DFT results

Task: estimate the PET-OMAD-S (machine-learned potential) result for AgMg2AlSe4 in I-42m.
Answer: cell volume per atom 25 Å3/atom

Q: What does DFT (LDA) give for AuPd₄Sc in F4̄3m, cubic?
A: The cell volume per atom is 16 Å3/atom.

Q: What does N12 give for arsenopyrite-type FeAsTe (-3% axial strain along [010] at fixed cross-section)?
A: The calculated Eg is 0.7 eV.

Q: What does DFT-HSE06 give for Cd₃MnO₄ in Pmmm, orthorhombic (same cell size and shape as MgCd₃O₄) (remark: doubtful)?
A: The calculated Eg is 0.2 eV.

Task: estimate the r2SCAN+rVV10 result for SnGaSbTe₄ in R3m, rhombohedral.
Answer: ΔEf -0.2 eV/atom

Q: What does DFT-HSE06 give for SnSiTe3 in P-31m?
A: The density of states within about 0.4 eV of the Fermi energy is 0.292 states/eV per atom.

Q: What does DFT-r2SCAN give for YBaF₅ in P4/mmm, tetragonal (ε_biax = -2.25% in the (001) plane)?
A: The strain component in the direction normal to (001) is 1.978 %.

Task: estimate the MACE-MPA-0 (machine-learned potential) result for Ir₂TiCa in P4/mmm, tetragonal (remark: without LO-TO splitting).
Answer: highest optical phonon frequency at Γ 264 cm^-1

Q: What does MN12-SX give for Li₆S₂Se in I4/mmm, tetragonal (ε_biax = +1.5% in the (001) plane)?
A: The calculated smallest direct gap is 4.203 eV.

Q: What does PBEsol+DMFT give for FeSi-type ruthenium monosilicide (-1% axial strain in the [110] direction)?
A: The calculated Eg is 0.0 eV.
Experiment gives unstrained RuSi (P213) a band gap of 0.26 eV (electrical transport).

Task: estimate the BEEF-vdW result for In₂Co₂Sr in I4/mmm, tetragonal.
Answer: lowest q = 0 optical phonon frequency ν_opt (minus sign if imaginary) 97.35 cm^-1

Q: What does DFT-HSE06 give for Cu₂LiBa in R3m, rhombohedral?
A: The elastic constant C13 is 12.57 GPa, the elastic constant C33 is 39.92 GPa, the elastic constant C44 is 7.08 GPa, the ν (Hill average) is 0.323, the longitudinal sound velocity vl (polycrystalline) is 3.019 km s⁻¹ and the vt (polycrystal) is 1.544 km s⁻¹.

Q: What does MGGAC give for AuSbSe₂ in R3̄m, rhombohedral?
A: The hole effective mass mh* harmonically averaged over directions is 0.589 m0.

Q: What does DFT-PBEsol give for AuTi₂ in I4/mmm, tetragonal?
A: The bulk modulus B is 150 GPa.

Task: estimate the DFT (LDA) result for AlNi₂Mg in P4/mmm, tetragonal.
Answer: cell volume per atom 12 Å3/atom

Q: What does DFT-PBEsol give for W₂NbTa₃C₃ in P3m1, trigonal?
A: The ΔEf is -0.5 eV/atom.